{"formula": "GaAl₂N₃", "sg": "P3m1, no. 156", "xc": "DFT-PBEsol", "elastic constant C33 [GPa]": 422.7, "elastic constant C44 [GPa]": 97.48, "Poisson's ratio (Hill average)": 0.259, "Vickers hardness (empirical estimate) [GPa]": 17.16, "longitudinal speed of sound in a polycrystal [km/s]": 9.068, "transverse speed of sound in a polycrystal [km/s]": 5.171}
{"formula": "layered LiCoO2", "sg": "R-3m", "xc": "PBE0", "calculated band gap [eV]": 4.96}
{"formula": "Mg₂AgRh", "sg": "Fm3̄m, no. 225", "xc": "PET-OMAD-S (machine-learned potential)", "bulk modulus [GPa]": 94}
{"formula": "Mo₃Ag", "sg": "Pm3̄m, no. 221", "xc": "MACE-MPA-0 (machine-learned potential)", "formation energy [eV per atom]": 0.42}
{"formula": "CsCl-type RuSi", "sg": "Pm3̄m, no. 221", "case": "+1.5% uniaxial strain along [110]", "xc": "PET-OMAD-S (machine-learned potential)", "remark": "without LO-TO splitting", "highest zone-center phonon [cm⁻¹]": 263}
{"formula": "AgSn₃", "sg": "P3̄m1, no. 164", "xc": "DFT-PBEsol", "remark": "without LO-TO splitting", "highest zone-center phonon [cm⁻¹]": 124}
{"formula": "NaCl-type CaSe", "case": "at 4 GPa", "expt.": "CaSe (Fm-3m) at ambient pressure: band gap = 3.85 eV", "xc": "GW (G0W0 from PBE)", "calculated band gap [eV]": 3.33}
{"formula": "Cd2MgS3", "sg": "P3m1", "xc": "GW (G0W0 from PBE)", "calculated band gap [eV]": 2.66}